{"compound": "ZrSe2", "system": "sheet", "method": "HSE06", "electron affinity [eV]": 4.94}
{"compound": "In4Ga3PAs6", "space_group": "R3m", "system": "-1.5% uniaxial strain along [0001]", "method": "PBE", "atomic volume [A^3/atom]": 26.4}
{"compound": "ZrSi₅N₈", "space_group": "R3̄m, no. 166", "method": "SevenNet-l3i5+D3(BJ) (machine-learned potential)", "formation energy [eV/atom]": -1.04}
{"compound": "delta-titanium nitride", "system": "+1% [110] uniaxial strain, lateral dimensions fixed", "method": "GFN1-xTB (tight binding)", "ΔE vs. the undeformed cell [meV atom⁻¹]": 1.231, "longitudinal stress in uniaxial tension (+) or compression (−) [GPa]": 3.636}
{"compound": "CuPt-ordered InGaP₂", "method": "GFN1-xTB (tight binding)", "remark": "without LO-TO splitting", "ω_max(Γ) [cm⁻¹]": 343, "experiment": "InGaP2 (alloy, F-43m): highest zone-centre phonon 372 cm⁻¹ (infrared transmission)"}
{"compound": "Ti₂Nb₂MoC₅", "space_group": "R3̄m, no. 166", "method": "MACE-MPA-0 (machine-learned potential)", "formation energy [eV/atom]": -0.54}
{"compound": "LaYCu₂Sb₄", "space_group": "P4mm, no. 99", "system": "+1.2% [100] uniaxial strain", "method": "MACE-MPA-0 (machine-learned potential)", "atomic volume [A^3/atom]": 24.3}
{"compound": "MoPt", "space_group": "P3̄m1, no. 164", "method": "PBEsol", "formation energy [eV/atom]": 0.07}
{"compound": "PbSnO3", "space_group": "P4mm", "method": "GW (G0W0@PBE)", "theoretical minimum direct band gap [eV]": 3.328, "experiment": "PbSnO3 (Fd-3m): band gap 2.8 eV (powder, UV-vis diffuse reflectance)"}
{"compound": "argutite (germanium dioxide)", "system": "-0.8% [100] uniaxial strain", "method": "PBEsol", "atomic volume [A^3/atom]": 9.4, "experiment": "unstrained GeO2 (P42/mnm): volume 9.22 Å³/atom (diffraction)"}
{"compound": "Rh₅B₄", "space_group": "P6₃/mmc, no. 194", "system": "-1% [112̄0] uniaxial strain", "method": "r2SCAN", "average Poisson strain [%]": 0.419}
{"compound": "CdZn₂S₃", "space_group": "I4̄m2, no. 119", "system": "(001) in-plane biaxial strain of -2%", "method": "Stillinger-Weber (force field)", "ΔE vs. the undeformed cell [meV atom⁻¹]": 6.142, "mean in-plane stress σ_∥ (positive = tensile) [GPa]": -2.231}
{"compound": "CsAgO", "space_group": "I4/mmm, no. 139", "system": "initial structure: I4̄m2", "method": "PBE", "formation energy [eV/atom]": -0.75}
{"compound": "Fe₂PtMn₉", "space_group": "P4/mmm, no. 123", "system": "+3% [100] uniaxial strain", "method": "LDA", "electronic density of states near the Fermi level (within about 0.4 eV) [states/eV per atom]": 1.425, "ΔE vs. the undeformed cell [meV atom⁻¹]": 8.717, "longitudinal stress in uniaxial tension (+) or compression (−) [GPa]": 8.584}
{"compound": "Ti₈Si₅Ge₃", "space_group": "Pm, no. 6", "system": "+2% [010] uniaxial strain", "method": "PBE", "lattice parameter along the a axis [Å]": 7.460, "lattice constant b [Å]": 3.603, "c lattice constant [Å]": 9.417, "theoretical density [g/cc]": 4.961, "average nearest-neighbour interatomic distance [Å]": 2.598, "d_min(Ti–first shell) [Å]": 2.588}
{"compound": "Ru₄Ge₃Si", "space_group": "R3, no. 146", "method": "PET-MAD-S 1.6+D3(BJ) (machine-learned potential)", "lowest zone-centre optic mode frequency (negative when imaginary) [cm⁻¹]": 110.7}
{"compound": "In₃GaN₄", "space_group": "Pm, no. 6", "system": "+3% [010] uniaxial strain", "method": "GFN1-xTB (tight binding)", "ΔE vs. the undeformed cell [meV atom⁻¹]": 4.103, "longitudinal stress in uniaxial tension (+) or compression (−) [GPa]": 2.730}
{"compound": "Ni₂GaAl₂", "space_group": "P3m1, no. 156", "system": "+3% [112̄0]/[0001] shear strain", "method": "PET-MAD-S 1.6 (machine-learned potential)", "ΔE vs. the undeformed cell [meV atom⁻¹]": 2.976, "τ_shear [GPa]": 2.382}
{"compound": "Cs₄SnPI₃", "space_group": "P6̄m2, no. 187", "method": "SevenNet-l3i5+D3(BJ) (machine-learned potential)", "atomic volume [A^3/atom]": 54.3}
{"compound": "NaGaSeTe", "space_group": "P6₃mc, no. 186", "method": "r2SCAN+rVV10", "electronic density of states near the Fermi level (within about 0.2 eV) [states/eV per atom]": 0.947}
{"compound": "CaOsSe₃", "space_group": "I4/mcm, no. 140", "method": "MACE-MPA-0 (machine-learned potential)", "lowest zone-centre optic mode frequency (negative when imaginary) [cm⁻¹]": -59.81}
{"compound": "HfZr₂O₆", "space_group": "I4/mmm, no. 139", "system": "3 GPa", "method": "PBEsol", "lattice parameter along the a axis [Å]": 3.558, "c lattice constant [Å]": 15.10, "theoretical density [g/cc]": 7.937, "average nearest-neighbour interatomic distance [Å]": 2.176, "d_min(Zr–first shell) [Å]": 2.182, "distance from Zr to its farthest first-shell neighbor [Å]": 2.184}
{"compound": "InZn₃", "space_group": "Pmm2, no. 25", "method": "LDA (VWN)", "theoretical E_gap [eV]": 0.00}
{"compound": "SiGe", "space_group": "R3̄m, no. 166", "method": "LDA", "atomic volume [A^3/atom]": 20.6}
{"compound": "wurtzite zinc sulfide", "method": "GW (G0W0@PBE)", "theoretical E_gap [eV]": 3.21, "experiment": "band gap 3.91 eV (2H, 2 K, gap at Gamma)"}
{"compound": "zinc-blende GaSb", "space_group": "F-43m", "system": "+1.5% biaxial strain in the (001) plane", "method": "PBEsol", "remark": "without LO-TO splitting", "ω_max(Γ) [cm⁻¹]": 216, "experiment": "unstrained GaSb (zinc blende, F-43m): highest zone-centre phonon 225.6 cm⁻¹ (Raman scattering)"}
{"compound": "CdMgZn₂Se₄", "space_group": "P4̄2m, no. 111", "method": "PBEsol", "electron band mass [m₀]": 0.10}
{"compound": "MgZnO₂", "space_group": "Cm, no. 8", "method": "PBE+D3(BJ)", "reciprocal of the direction-averaged inverse hole effective mass [m₀]": 0.847}
{"compound": "GaAlAsSb", "space_group": "R3m, no. 160", "system": "+2% equibiaxial strain in (0001), other strain components zero", "method": "PBE", "average nearest-neighbour interatomic distance [Å]": 2.572, "d_min(Ga–first shell) [Å]": 2.616, "distance from Ga to its farthest first-shell neighbor [Å]": 2.708}
{"compound": "Ga₄AlP₅", "space_group": "I4̄, no. 82", "system": "lattice parameters set to Ga₄AlAs₅ values", "method": "PBE", "electron band mass [m₀]": 0.08}
{"compound": "cubic RbCdF3", "space_group": "Pm-3m", "system": "+1.5% shear strain between [001] and [110]", "method": "PBEsol", "lowest zone-centre optic mode frequency (negative when imaginary) [cm⁻¹]": 51.21, "orientationally averaged electronic relative permittivity ε_r,∞": 2.455, "direction-averaged n(0)": 1.567}
{"compound": "Sn₃Ge₄Si₃", "space_group": "Cm, no. 8", "system": "(001) in-plane biaxial strain of -3%", "method": "r2SCAN", "lattice parameter along the a axis [Å]": 13.34, "lattice constant b [Å]": 4.005, "c lattice constant [Å]": 10.17, "theoretical density [g/cc]": 5.037, "average nearest-neighbour interatomic distance [Å]": 2.447, "d_min(Sn–first shell) [Å]": 2.534}